Simulation summary

## rubidium chloroplatinate (#225)
r²SCAN and r²SCAN+rVV10 results
electronic permittivity: 3.26
ionic permittivity: 2.08
refractive index: 1.81
birefringence: 0.000
reflectance below the gap: 0.082
electronic polarisability: 24.3 Å³ per formula unit
lab value: refractive index 1.817 (powder, at 589 nm, grain immersion in white light)

## In2SiTe (#122)
r²SCAN+rVV10 and r²SCAN results
largest longitudinal e: 0.19 C/m²
largest longitudinal d: 3.3 pC/N
largest shear d: 6.0 pC/N
size of hydrostatic d: 0.0 pC/N
largest longitudinal g: 24.3 mV m/N
largest thickness coupling k2: 0.3 %

## Sr2AgSbO6 (#14), evaluated at temperature T = 300 K
r2SCAN meta-GGA results
cubic forces at classical thermal displacements percent of harmonic: 17
four phonon percent of heat carrying phonons scattering: 11
tunnelling percent of conductivity: 9

## LiMnF4·H2O (#62)
r²SCAN+U and HSE06 results
highest polar longitudinal frequency: 3752 cm-1